DFT results

r2SCAN+rVV10 run on cesium silver chloride Cs6AgCl5 [C2/m] finished: calculated minimum direct band gap = 2.88 eV
HSE run on BiF3 [Cmcm] finished: calculated minimum direct band gap = 6.40 eV, calculated band-gap energy (incl. SOC) = 5.52 eV, calculated direct band gap with SOC = 5.52 eV
HSE run on Cr1 N1 O5 Ta2 [C2/m] finished: calculated minimum direct band gap = 3.21 eV, calculated band-gap energy (incl. SOC) = 3.14 eV
HSE run on As4 Ge2 Sr3 [C2/c] finished: calculated minimum direct band gap = 1.21 eV, calculated band-gap energy (incl. SOC) = 1.19 eV
HSE run on KRh(SO4)2 [C2/m] finished: calculated minimum direct band gap = 3.46 eV, calculated band-gap energy (incl. SOC) = 3.46 eV
HSE run on C10H16Cl2N4O3 [P-1] finished: calculated minimum direct band gap = 3.48 eV, calculated band-gap energy (incl. SOC) = 3.48 eV
HSE run on scheelite GdNbO4 finished: calculated minimum direct band gap = 5.67 eV [expt.: GdNbO4 (monoclinic fergusonite, C2/c): band gap 4.93 eV (powder, UV-vis diffuse reflectance)]
HSE run on EuCmZrVO6 [Cm] finished: calculated minimum direct band gap = 0.86 eV
HSE run on CaMnO2 [R-3m] finished: calculated minimum direct band gap = 4.16 eV
r²SCAN run on As2 Rh1 Si3 [P1] finished: calculated minimum direct band gap = 0.91 eV
HSE run on K2CeReO6 [P4mm] finished: calculated minimum direct band gap = 1.32 eV
r²SCAN run on Hg1 O7 P2 Pd1 [C2/c] finished: calculated minimum direct band gap = 1.78 eV, calculated band-gap energy (incl. SOC) = 1.69 eV
GW (G0W0 from r2SCAN) run on O3 Se1 Sr1 [P21/m] finished: calculated minimum direct band gap = 6.44 eV, quasi-particle pole strength at the valence band top = 0.79, quasi-particle pole strength at the conduction band bottom = 0.83, calculated band-gap energy (incl. SOC) = 6.43 eV, calculated direct band gap with SOC = 6.43 eV
HSE run on strontium hafnium bromide SrHfBr6 [C2/m] finished: calculated minimum direct band gap = 4.26 eV, calculated band-gap energy (incl. SOC) = 3.96 eV, calculated direct band gap with SOC = 4.20 eV
HSE run on Br6 Ge2 V1 [C2/m] finished: calculated minimum direct band gap = 2.63 eV
r2SCAN+rVV10 run on copper zinc fluoride CuZn2F8 [P-1] finished: calculated minimum direct band gap = 0.39 eV
HSE run on C6H6CoN8O4 [C2/c] finished: calculated minimum direct band gap = 4.60 eV
HSE run on Cl3 N1 Pr4 S3 [P63mc] (remark: 4f levels left out) finished: calculated minimum direct band gap = 4.00 eV
r2SCAN+rVV10 run on C6H4N2S2 [P212121] finished: calculated minimum direct band gap = 2.70 eV
HSE run on strontium gallium sulfide Sr8Ga16S31 [P1] finished: calculated minimum direct band gap = 2.80 eV, calculated band-gap energy (incl. SOC) = 2.80 eV
HSE run on thallium cerium yttrium telluride Tl3CeY2Te6 [C2/m] finished: calculated minimum direct band gap = 1.78 eV
HSE run on Al1 Cl4 F1 K2 [P4/mmm] finished: calculated minimum direct band gap = 6.46 eV, calculated band-gap energy (incl. SOC) = 6.28 eV
HSE run on sodium lithium cerium bromide NaLi2CeBr6 [R3] finished: calculated minimum direct band gap = 4.83 eV
HSE run on B4 Bi1 Mn3 O12 [C2] finished: calculated minimum direct band gap = 2.93 eV, calculated band-gap energy (incl. SOC) = 2.84 eV
HSE run on C22H42Si2 [P-1] finished: calculated minimum direct band gap = 4.60 eV, calculated band-gap energy (incl. SOC) = 4.60 eV
HSE run on Mg4MnTe5 [I-4] finished: calculated minimum direct band gap = 3.28 eV, calculated band-gap energy (incl. SOC) = 3.06 eV
HSE run on CsTiF5 [Immm] finished: calculated minimum direct band gap = 6.45 eV, calculated band-gap energy (incl. SOC) = 6.45 eV
HSE run on lanthanum yttrium indium oxide La2YInO6 [P21/c] finished: calculated minimum direct band gap = 5.99 eV, calculated band-gap energy (incl. SOC) = 5.68 eV
GW (G0W0 from r2SCAN) run on Cs2Ni3Se4 [Fmmm] finished: calculated minimum direct band gap = 1.57 eV, quasi-particle pole strength at the valence band top = 0.68, quasi-particle pole strength at the conduction band bottom = 0.70, calculated band-gap energy (incl. SOC) = 1.41 eV, calculated direct band gap with SOC = 1.56 eV
r2SCAN+rVV10 run on barium strontium lead bromide BaSrPb2Br8 [Pmmm] finished: calculated minimum direct band gap = 3.05 eV, calculated band-gap energy (incl. SOC) = 2.56 eV
HSE run on barium titanium ruthenium oxide Ba2TiRuO6 [Fm-3m] finished: calculated minimum direct band gap = 1.44 eV
HSE run on Na2Cd2IrO6 [C2/m] finished: calculated minimum direct band gap = 1.62 eV